compound & symmetry & case & method & remark & calculated band gap [eV] & measured \\
\hline
V-Mo-Cr compound V₈Mo₄Cr & C2/m, monoclinic & (110)-oriented surface, 7.6 Å thick film & GGA-PBEsol & - & 0.0 & - \\
Sb₆S₄Se₂Te₃ & Cm, monoclinic & two-dimensional structure, thickness 1 layer & HSE12s & - & 1.0 & - \\
CaAg₂GeS₂Se₂ & C2, monoclinic & - & PBEsol0 & - & 1.8 & - \\
barium nickel silicide BaNiSi₂ & P2₁/m, monoclinic & - & GGA-PBEsol & - & 0.0 & - \\
Sr-Zn-In compound Sr₄ZnIn & - & (110) thin film, thickness of about 8 Å, with substitution of the outermost In by Ga & HSE12+SOC & - & 0.0 & - \\
Au-Cu compound Au₄Cu & I4/m, tetragonal & (100)-oriented surface, 6.4 Å thick film & GGA-PBEsol & - & 0.0 & - \\
RhPdAs & P-62m & (10-10) surface, 5.6 Å film & GGA-PBEsol & - & 0.0 & - \\
Ca-Zn compound CaZn & R3̄m, rhombohedral & (112̄0)-oriented surface, 4.3 Å thick film & HSEsol & - & 0.0 & - \\
Hf-Cu-Ni compound HfCu₂Ni & Pmn2₁, orthorhombic & - & HISS & - & 0.0 & - \\
Ti4InSiC2 & P-6m2 & (11-20) surface, 7.7 Å film & r²SCAN & - & 0.0 & - \\
Fe-Pt compound FePt₄ & I4/m, tetragonal & (100)-oriented surface, 6.1 Å thick film & PBEsol+SOC & - & 0.0 & - \\
Y-Ru-Ga compound Y₅Ru₄Ga & P4/mmm, tetragonal & (101)-oriented surface, 13.3 Å thick film & HSE & - & 0.0 & - \\
LaTlSeTe & R3m, rhombohedral & - & HSE12s+SOC & - & 1.7 & - \\
scandium aluminum vanadium oxide ScAlV₂O₈ & I4̄m2, tetragonal & - & SCAN & - & 3.0 & - \\
Sc₄TiO₄Se₄ & C2/m, monoclinic & (100)-oriented surface, 13.1 Å thick film & HSE & doubtful & 0.2 & - \\
monoclinic gallium(II) telluride & C2/m, monoclinic & two-dimensional structure, 2-layer & DFT-LDA & - & 1.3 & GaTe (C2/m): band gap = 1.67 eV (nanostructure, 4 layers, room-temperature photoluminescence peak) \\